Simulation summary

Task: estimate the DFT (LDA) result for Ba2InSbSe5 (space group #36) (under biaxial strain of -1.5% in the (001) plane).
Answer: hole mass (harmonic mean over directions) 0.567 m_e, energy relative to the unstrained cell 2.586 meV/atom and mean in-plane stress, positive in tension -0.947 GPa

Q: What does DFT-r2SCAN give for Pb2SnNb3O9 (space group P-3m1) (-1.6% biaxial strain in the (0001) plane)?
A: The lattice constant a is 5.656 Å, the lattice constant c is 7.180 Å, the density is 7.980 g/cm³, the mean distance to the nearest neighbour is 2.184 Å, the shortest distance from Sn to its first shell of neighbours is 2.828 Å and the longest distance from Sn to its first shell of neighbours is 2.899 Å.

Q: What does DFT-r2SCAN give for Sn2SSe (space group R-3m)?
A: The volume is 25.7 Å³ per atom.

Task: estimate the DFT-PBE result for tausonite (strontium titanate).
Answer: calculated smallest direct gap 2.191 eV
Experimentally, it has a smallest direct gap of 3.75 eV (perovskite, ellipsometry).

Task: estimate the DFT (LDA) result for SrCdO2 (space group #166).
Answer: static dielectric constant 16.5

Q: What does DFT-r2SCAN give for cubic double perovskite Ba2BiSbO6 (under biaxial strain of +2.4% in the (001) plane)?
A: The electron effective mass is 0.33 electron masses.

Task: estimate the DFT-PBEsol result for Al8As7Sb (space group Pmm2).
Answer: electron effective mass 0.26 electron masses

Task: estimate the DFT-HSE06 result for ordered Ba0.5Sr0.5TiO3 (space group #225) (-3% [111] uniaxial strain).
Answer: calculated smallest direct gap 3.191 eV
As measured, Ba0.5Sr0.5TiO3 (alloy, Pm-3m) has a smallest direct gap of 3.96 eV (film, optical transmittance).